DFT results

With DSH, we obtain for K2Li2PtO4 in C2/m (+1% uniaxial strain along [001]) a calculated energy gap of 4.83 eV. With CAM-B3LYP, we obtain for Cd5ZnSeS3Te2 in Cm a calculated energy gap of 3.76 eV. With HSE06 hybrid DFT, we obtain for ordered CdS0.5Se0.5 in P-4m2 (+4.5% biaxial strain in the (110) plane, other dimensions held) a calculated energy gap of 1.44 eV. Calculations on intermetallic Ir3InAl2 in P4/mmm (on the lattice of Ni3InAl2) with r²SCAN+rVV10 yield a calculated energy gap of 0.00 eV. With r²SCAN+D4, we obtain for ordered SrAgP0.5As0.5 in P-6m2 a calculated energy gap of 0.35 eV. With TASK, we obtain for tetragonal Ru2Ge3 (+3% biaxial strain in the (001) plane) a calculated energy gap of 0.19 eV. When unstrained Ru2Ge3 (high-temperature, P-4c2) is measured, the band gap is 0.34 eV (thermal gap). With DFT (PBEsol), we obtain for lithium lutetium arsenide (Li3LuAs2) in C2/m a calculated energy gap of 0.00 eV. Calculations on intermetallic AgSn3 in P4/mmm with r2SCAN meta-GGA yield a calculated energy gap of 0.00 eV. With r2SCAN meta-GGA, we obtain for iridium tin telluride (IrSnTe) in P21/c (-1.5% biaxial strain in the (001) plane) a calculated energy gap of 0.17 eV. Calculations on ordered Sc0.5Al0.5N in R-3m with r2SCAN meta-GGA yield a calculated energy gap of 1.15 eV. With GW (G0W0 from PBE), we obtain for RbIO3 in R3m a calculated energy gap of 4.65 eV. Experiment gives it an optical gap of 4.0 eV (at an unstated temperature). With RS-DDH, we obtain for scandium copper gallium oxide (ScCu2GaO4) in P-3m1 a calculated energy gap of 2.54 eV. Calculations on Zr7In in Fm-3m with MS2 yield a calculated energy gap of 0.00 eV. With DFT-LDA, we obtain for In3Ga3P4Sb2 in P3m1 (on the lattice of In3Ga3As4Sb2) a calculated energy gap of 0.00 eV. Calculations on intermetallic V5Mo3 in Pmm2 with r2SCAN meta-GGA yield a calculated energy gap of 0.00 eV. With DSH, we obtain for ordered Cs1.5Rb0.5AuP in Pm a calculated energy gap of 1.87 eV.